Experimentally, unstrained Lu (hcp, P63/mmc) has a resistivity of 55.6 μΩ cm (298 K). At the DFT (PBEsol) level, Lu (P63/mmc) (+3% biaxial strain in the (0001) plane) shows a ρ(300 K) of 36.4 μΩ-cm.
According to r2SCAN meta-GGA, Zr2Ag (I4/mmm) (+1.5% biaxial strain in the (001) plane) has a ρ(300 K) of 26.3 μΩ-cm.
According to DFT (PBEsol), Zr$_4$CN$_3$ (Pm-3m, #221) has a ρ(300 K) of 13.5 μΩ-cm.
At the DFT (PBEsol) level, AgTi (P4/nmm, #129) shows a ρ(300 K) of 15.7 μΩ-cm.
According to r2SCAN meta-GGA, B2 RuGa (Pm-3m) (at 6 GPa) has a ρ(300 K) of 9.0 μΩ-cm.
At the DFT (PBEsol) level, fluorite-type In$_2$Pt (remark: doubtful) shows a ρ(300 K) of 5.7 μΩ-cm.
Experimentally, Ga (Cmce) has a resistivity of 15.2 μΩ cm (298 K, conductivity). According to DFT (PBEsol), Ga-I has a ρ(300 K) of 12.7 μΩ-cm.
Measurements on unstrained MoC (phase not stated) find a resistivity of 49 μΩ cm (293 K). According to DFT (PBEsol), gamma-MoC (uniaxial ε_[11-20] = +1.5%, ε$_⊥$ = 0) has a ρ(300 K) of 8.1 μΩ-cm.
According to r2SCAN meta-GGA, TiTaC2 (R-3m) has a ρ(300 K) of 15.8 μΩ-cm.
Experimentally, unstrained Sb (R-3m) has a resistivity of 39 μΩ cm (polycrystal, 273 K, handbook value). According to DFT (PBEsol), rhombohedral Sb ((10-10) plane strained biaxially by +2%) (remark: doubtful) has a ρ(300 K) of 30.9 μΩ-cm.
When TiH2 (Fm-3m) at ambient pressure is measured, the resistivity is 71 μΩ cm (polycrystal, 298 K, AC impedance at 10 Hz). At the DFT (PBEsol) level, ε-TiH$_2$ (pressurized to 2.5 GPa) shows a ρ(300 K) of 21.7 μΩ-cm.
According to DFT (PBEsol), AgRu3 (I4/mmm) has a ρ(300 K) of 25.4 μΩ-cm.